[SevenNet-l3i5 (machine-learned potential)] Co5NiGe3 (P6_3/mcm), 2 GPa: cell volume per atom = 11.5 A^3/atom
[PBEsol] Fe2La2O3S2 (I4/mmm), spin polarisation off: unit-cell parameter a = 3.883 Å, lattice parameter c = 16.85 Å, theoretical density = 6.557 g/cm³, mean NN distance = 2.215 Å; vs experiment: Fe2La2O3S2 (body-centred tetragonal layered oxychalcogenide, I4/mmm): a = 4.044, c = 17.895 Å (300 K, neutron powder diffraction)
[PBEsol] Ni9FeTi2 (P4/mmm): DOS near EF (about ±0.4 eV) = 0.596 states/eV per atom, spin polarization near the Fermi level = -22.06 %, max. atomic spin moment ms = 3.018 μ_B
[r2SCAN+SOC] Sn4NbTa (I422), +4.5% (110) biaxial strain, out-of-plane dimension fixed: theoretical band gap Eg = 0.00 eV
[r2SCAN] Cu5AgNi2 (C2/m): net spin moment = 0.10 μ_B/atom
[LDA] SrGeS3 (Pm-3m): ΔEf = -0.94 eV atom⁻¹
[MACE-MPA-0 (machine-learned potential)] LiLa2NbO6 (R3): elastic tensor component C44 = 38.58 GPa, Voigt-Reuss-Hill Poisson ratio ν_VRH = 0.215, longitudinal sound velocity vl (polycrystalline) = 4.370 km s⁻¹, transverse elastic wave velocity in the polycrystal = 2.631 km s⁻¹, Debye temperature from elastic constants = 365.9 K
[HSE06] Ac2SeTeH2 (P-3m1): ΔEf = -1.58 eV atom⁻¹
[WC] CuNiRu (Imm2), 5 GPa: DOS near EF (about ±0.2 eV) = 1.478 states/eV per atom, mean Fermi speed = 2.089 10⁵ m/s
[PET-OMat-S (machine-learned potential)] Au2Si (Fm-3m): compression modulus = 103 GPa
[TPSS] Ta2WS2Se4 (P3m1) (remark: doubtful: it includes the strain energy of another functional's geometry): ΔEf = -0.76 eV atom⁻¹
[optPBE-vdW] ZnCu6Ni (P4/mmm), -1.5% biaxial strain parallel to (001): theoretical band gap Eg = 0.00 eV
[LDA] PdPtCo2 (P4/nmm): elastic tensor component C13 = 199.5 GPa, elastic tensor component C33 = 350.6 GPa, elastic tensor component C44 = 146.5 GPa, max. atomic spin moment ms = 1.870 μ_B, MAE (positive for easy axis) = -0.039 meV atom⁻¹, K_MCA (> 0 for an easy axis) = -0.508 MJ/m³
[B3LYP] Ga4CdSb4Se (Cm): theoretical direct band gap = 0.915 eV
[MACE-MPA-0 (machine-learned potential)] Mn3Co2 (C2/m) (remark: not the ground state): lowest q = 0 optical phonon frequency ν_opt (minus sign if imaginary) = 131.1 cm-1
[PET-OMat-S (machine-learned potential)] Ni3CoFe (R3m): lowest q = 0 optical phonon frequency ν_opt (minus sign if imaginary) = 87.71 cm-1
[PBEsol] Mn2CoAl (F-43m), -1.5% biaxial strain in the (110) plane (remark: doubtful): max. atomic spin moment ms = 2.327 μ_B, strain energy = 7.076 meV atom⁻¹, average in-plane stress (tensile positive) = -6.808 GPa
[rVV10] ScCuBrI3 (P1): theoretical direct band gap = 2.356 eV
[PET-OMat-S (machine-learned potential)] Sc2MgSe4 (P-42m): isotropic shear modulus μ (Hill approximation) = 9.00 GPa, Young's modulus E in the Hill approximation = 24.09 GPa, elastic tensor component C11 = 33.18 GPa, elastic tensor component C12 = 22.92 GPa, elastic tensor component C13 = 20.20 GPa, elastic tensor component C33 = 30.90 GPa
[r2SCAN] Ge3NbO8 (Cmmm): cell volume per atom = 9.6 A^3/atom
[MACE-MPA-0 (machine-learned potential)] IrMo2Ge2 (P4/mbm): lowest q = 0 optical phonon frequency ν_opt (minus sign if imaginary) = -46.89 cm-1
[WC] Al4In2CdLa (P4/mmm), +3% [110] uniaxial strain: DOS near EF (about ±0.2 eV) = 0.384 states/eV per atom
[PBEsol] Rh2CoPb (I4/mmm): net spin moment = 0.56 μ_B/atom
[PBEsol] Mg2CrN3 (C2/c): ΔEf = -0.73 eV atom⁻¹